ytterbium(II) bromide (P-3m1, #164) by r2SCAN+rVV10 => ρ 5.87 g/cm^3, cohesive energy 3.92 eV/atom
GeMo2N4 (Cm, #8) by DFT (r2SCAN) => computed energy band gap 0.10 eV
MnFeCo (P-3m1) by DFT (r2SCAN) => formation enthalpy -0.03 eV/atom
CoGeMoSe6 (P1) by r2SCAN+rVV10 => formation enthalpy -0.40 eV/atom
CaMg2Se3 (calcium magnesium selenide) (I4/mmm, #139) by r2SCAN+rVV10 => formation enthalpy -1.72 eV/atom
FeRu (P-6m2) by DFT (r2SCAN) => net magnetization 0.00 Bohr magnetons per atom
BaHfSeS2 (P2_12_12_1, #19) by HSE06 with spin-orbit coupling => computed energy band gap 1.62 eV
hexagonal Mn3Sn by DFT (r2SCAN) => atomic volume 16.5 Å³ per atom [experiment: volume 15.77 Å³/atom (diffraction)]
Cu-Ag-Bi compound CuAgBi (P-1, #2), spin polarisation off by r2SCAN+rVV10 => formation enthalpy 0.04 eV/atom
Mn-Co-Ga compound MnCoGa2 (R-3m, #166) by DFT (r2SCAN) => maximum on-site magnetic moment 3.71 μB, magnetization 0.00 T, magnitude of the spin polarization at the Fermi level 0.00 %, energy of the lowest non-ferromagnetic order relative to the ferromagnetic state -67.8 meV per magnetic atom [experiment: MnCoGa2 (Fm-3m): saturation moment per atom 0.335 μB (5 K, magnetometry)]
Sc3RhO6 (R-3) by r2SCAN+rVV10 => computed energy band gap 2.27 eV
TiNiGe (titanium nickel germanide) (R3m, #160) by DFT (r2SCAN) => modulus of elasticity in shear 91 GPa, modulus of elasticity 229 GPa